Q: What does r2SCAN+D3(BJ)-ATM give for the (100) surface of HfTiGeSi3 (space group C2) (6.5 Å film)?
A: The work function is 4.15 eV.

Q: What does PBE+D3 give for an atomically thin sheet of Bi2Sb4Se6Te3 (space group C2/m) (2 layers thick)?
A: The electron affinity (EA) is 4.69 eV.

Q: What does GGA-PBEsol give for TiTaGe2Si2 (space group F222)?
A: The volume per atom is 14.9 A^3/atom.

Q: What does GGA-PBE give for a (100) slab of β-gallia (space group C2/m) (6.0 Å thin film)?
A: The electron affinity (EA) is 4.90 eV.
In the lab, it shows an electron affinity of 4 eV (single crystal, (100) face, photoemission spectroscopy).